DFT results

HSE06 run on orthorhombic HfGeTe4 in Cmc21 finished: calculated band gap = 0.68 eV; vs experiment: band gap 0.6 eV (UV-vis-NIR absorption)